DFT results

Experiment gives SiC (R3m) at ambient pressure a volume of 10.33 Å³/atom (diffraction).
Task: estimate the r2SCAN+D3(BJ) result for orthorhombic SiC in Cmmm (at 3 GPa).
Answer: volume per atom 13.9 Å^3/atom